Simulation summary

DFT-LDA gives CH8AsN3O4 (P21/c) a theoretical band gap of 3.85 eV.

r²SCAN predicts that PbZnSTe (R3m) (under 0.5 GPa) has a lattice constant a of 4.131 Å, a lattice constant c of 41.03 Å, a density of 7.103 g/cm³, a mean distance to the nearest neighbour of 2.790 Å and a mean distance from the Zn site to its 6 nearest neighbours of 2.852 Å.

PET-OMat-S (machine-learned potential) predicts that Al4B2P5Sb (P3m1) has an elastic constant C44 of 31.05 GPa, a Poisson's ratio (Hill average) of 0.307, a Vickers hardness (empirical estimate) of 5.584 GPa, a longitudinal speed of sound in a polycrystal of 6.668 km/s, a transverse speed of sound in a polycrystal of 3.519 km/s and an elastic Debye temperature of 440.3 K.

r²SCAN predicts that NbIrCuAl (P42/mmc) has a reflectance at 589 nm of 50.26 %, a refractive index at 589 nm of 3.612, an extinction coefficient at 589 nm of 2.789, a refractive index at 193 nm of 1.834 and an extinction coefficient at 193 nm of 2.582.

MACE-MPA-0 (machine-learned potential) gives TaNbCo4 (P-6m2) a bulk modulus of 217 GPa.

PET-OMat-S (machine-learned potential) predicts that MgHgSe2 (P-4m2) has a bulk modulus of 43 GPa.

MACE-MPA-0 (machine-learned potential) predicts that FePt4Ni4 (I4/mmm) has a volume of 13.3 Å³/atom.

HSE12 gives YFeCd5 (P4/mmm) ((110)-plane biaxial strain: +1.6%, cell clamped out of plane) (remark: not the ground state) a theoretical band gap of 0.00 eV.

r²SCAN predicts that MnGe (Pm-3m) (on the lattice of MnSi) has an elastic constant C12 of 295.5 GPa, an elastic constant C44 of 89.43 GPa, a largest spin moment on one atom of 0.909 μB, a Poisson's ratio (Hill average) of 0.388, a longitudinal speed of sound in a polycrystal of 6.771 km/s and a transverse speed of sound in a polycrystal of 2.900 km/s. In experiments on unstrained MnGe (B20 cubic, P213), the ordered moment is 1.83 μB (for Mn, 10 K, neutron powder diffraction).

DFT-LDA predicts that CO2 (P42/mnm) (P41212 before optimization) (remark: doubtful: it includes the strain energy of another functional's geometry) has an energy of formation of -1.41 eV/atom.

SevenNet-l3i5 (machine-learned potential) gives NiCr2SnO6 (R3) (+0.75% biaxial strain in the (11-20) plane) a volume of 11.0 Å³/atom.

GGA-PBEsol gives Sr3Zn2Sn2 (Immm) a theoretical band gap of 0.00 eV.